Calculated properties

crystal	symmetry	functional	volume [Å³ per atom]	experimental value
monoclinic NdMoReO₈ (neodymium molybdenum rhenium oxide)	P2₁/c	r2SCAN	17.1	volume = 16.82 Å³/atom (diffraction)
monoclinic Ir₂SnGe (iridium tin germanide)	P2₁/c	r2SCAN	17.2	-
rhombohedral K₃CeY₃Se₈ (potassium cerium yttrium selenide)	R3̄m	r2SCAN+rVV10	30.5	-
orthorhombic intermetallic Y₃Mg₂Ni₂	Cmmm	r2SCAN	22.9	-
tetragonal In₄SnTe₃ (indium tin telluride)	I4/mcm	r2SCAN+rVV10	29.8	-
orthorhombic ZrRhB₄ (zirconium rhodium boride)	Pbam	r2SCAN	9.5	-
K7BaY2B15O30	R32	r2SCAN	14.1	volume = 13.92 Å³/atom (296 K, diffraction)
tetragonal SrEuSi₂N₄	I4̄	r2SCAN	13.0	-
rhombohedral Li₂Ba₂TcO₆ (lithium barium technetium oxide)	R3̄m	r2SCAN	13.1	-
monoclinic intermetallic Ba₈Sr₂Ag	C2/m	r2SCAN	61.0	-
orthorhombic intermetallic SrCaNi₁₀	Pmmm	r2SCAN	13.8	-
Ra2SeS	R-3m	r2SCAN+rVV10	37.5	-